Computed values

With HSE06, we obtain for hexagonal RbZnAs (P63/mmc) a calculated smallest direct band-gap energy E_g,dir of 1.09 eV.

Calculations on LaThN2Br (P3m1) with HSE06 yield a calculated smallest direct band-gap energy E_g,dir of 2.52 eV.

With HSE06, we obtain for tetragonal Ba2Sr2As2O (I4/mmm) a calculated smallest direct band-gap energy E_g,dir of 1.21 eV.

Calculations on orthorhombic KInCl4 (Pnma) (no spin) with r2SCAN yield a calculated smallest direct band-gap energy E_g,dir of 4.33 eV.

Calculations on tetragonal ThTiO4 (I41/amd) with HSE06 yield a calculated smallest direct band-gap energy E_g,dir of 5.73 eV.

With r²SCAN+rVV10, we obtain for tetragonal NaBiTe2 (I41/amd) a calculated smallest direct band-gap energy E_g,dir of 0.63 eV.

Measurements on Al2S3 (P61) find a band gap of 4.1 eV. Measurements on Al2S3 (β, disordered-vacancy wurtzite type, P63mc) find a density of 2.495 g/cm³. With HSE06+D3, we obtain for monoclinic Al2S3 (Cc) a calculated smallest direct band-gap energy E_g,dir of 4.02 eV and a crystallographic density D_x of 2.42 g/cm^3.

With HSE06, we obtain for orthorhombic KAuSe (Cmme) a calculated smallest direct band-gap energy E_g,dir of 3.18 eV.

With HSE06, we obtain for rhombohedral Tl2Mg(CO3)2 (R-3m) a calculated smallest direct band-gap energy E_g,dir of 4.89 eV.

With HSE06+D3, we obtain for PdSiS3 (Pmma) a calculated smallest direct band-gap energy E_g,dir of 2.22 eV, a crystallographic density D_x of 3.90 g/cm^3 and an energy relative to competing phases of 25 meV/atom.

In the lab, Cs2O (R-3m) shows a smallest direct gap of 2.2 eV (powder, 4.2 K, optical absorption). In the lab, Cs2O (hexagonal, R-3m) shows a density of 4.65 g/cm³ (298 K). Calculations on trigonal Cs2O (P-3m1) with HSE06+D3 yield a calculated smallest direct band-gap energy E_g,dir of 3.09 eV, a crystallographic density D_x of 5.02 g/cm^3 and an energy relative to competing phases of -148 meV/atom.

With r2SCAN, we obtain for monoclinic GaGeVO6 (C2) a calculated smallest direct band-gap energy E_g,dir of 3.63 eV.

With HSE06+D3, we obtain for ZrSe2S (P21/m) a calculated smallest direct band-gap energy E_g,dir of 1.17 eV and a crystallographic density D_x of 5.30 g/cm^3.

With HSE06, we obtain for BeAuScSe3 (P-3m1) a calculated smallest direct band-gap energy E_g,dir of 1.88 eV.

With HSE06, we obtain for monoclinic NbSe2Cl2 (C2/m) a calculated smallest direct band-gap energy E_g,dir of 2.09 eV, a crystallographic density D_x of 3.76 g/cm^3 and an energy relative to competing phases of 5 meV/atom.

Calculations on orthorhombic Nb2Pd3Se8 (Pbam) with HSE06 yield a calculated smallest direct band-gap energy E_g,dir of 1.08 eV.

In experiments on LiZnN (F-43m), the band gap is 1.98 eV (photoacoustic spectroscopy) and the density is 4.61 g/cm³ (antifluorite type). Calculations on cubic LiZnN (F-43m) with HSE06 yield a calculated smallest direct band-gap energy E_g,dir of 1.89 eV, a crystallographic density D_x of 4.97 g/cm^3 and an energy relative to competing phases of -72 meV/atom.

With r2SCAN, we obtain for elpasolite (K2NaAlF6) a calculated smallest direct band-gap energy E_g,dir of 8.20 eV.

Calculations on tetragonal BaBe2N2 (I4/mcm) with HSE06 yield a calculated smallest direct band-gap energy E_g,dir of 2.38 eV.

With HSE06, we obtain for Tl2Ag2ThTe4 (C2/m) a calculated smallest direct band-gap energy E_g,dir of 1.34 eV.

When SrTiN2 (P4/nmm) is measured, the band gap is 1.63 eV (polycrystal, optical absorption edge). With HSE06, we obtain for SrTiN2 (I-42d) a calculated smallest direct band-gap energy E_g,dir of 3.63 eV.

With HSE06, we obtain for hexagonal LiBC (P63/mmc) a calculated smallest direct band-gap energy E_g,dir of 1.95 eV.

Calculations on CaCdS2 (P4/mmm) with HSE06 yield a calculated smallest direct band-gap energy E_g,dir of 1.77 eV and a crystallographic density D_x of 4.14 g/cm^3.

In experiments on CrI3 (C2/m), the optical gap is 1.14 eV (single crystal, 300 K, transmittance and reflectance). Calculations on hexagonal CrI3 (P63/mcm) with HSE06 yield a calculated smallest direct band-gap energy E_g,dir of 1.90 eV.

With HSE06, we obtain for monoclinic NaPb2SbS4 (Cm) a calculated smallest direct band-gap energy E_g,dir of 1.61 eV.

With r²SCAN+rVV10, we obtain for tetragonal NH4InBr2 (P-42m) a calculated smallest direct band-gap energy E_g,dir of 3.08 eV.

Calculations on ZnGeAsP (Cc) with HSE06 yield a calculated smallest direct band-gap energy E_g,dir of 1.63 eV, a crystallographic density D_x of 4.73 g/cm^3 and an energy relative to competing phases of 3 meV/atom.

Experimentally, OsSbS (P21/c) has a band gap of 1.2 eV (thermal gap, from data above 700 K, resistivity vs temperature). With HSE06, we obtain for OsSbS (P21/c) a calculated smallest direct band-gap energy E_g,dir of 2.04 eV.

Calculations on hexagonal ordered K0.5Li0.5ZnAs (P-6m2) with r2SCAN yield a calculated smallest direct band-gap energy E_g,dir of 0.74 eV.

Experiment gives CaGeO3 (perovskite, Pnma) a density of 5.17 g/cm³. Calculations on rhombohedral CaGeO3 (R-3c) with HSE06 yield a calculated smallest direct band-gap energy E_g,dir of 3.88 eV, a crystallographic density D_x of 5.16 g/cm^3 and an energy relative to competing phases of 103 meV/atom.

Experimentally, TeO2 (Pbca) has an optical gap of 3.7 eV (optical absorption). Calculations on β-TeO2 (Pbca) with HSE06 yield a calculated smallest direct band-gap energy E_g,dir of 3.42 eV.

Calculations on cubic Ba2RuH6 (Fm-3m) with HSE06 yield a calculated smallest direct band-gap energy E_g,dir of 3.46 eV.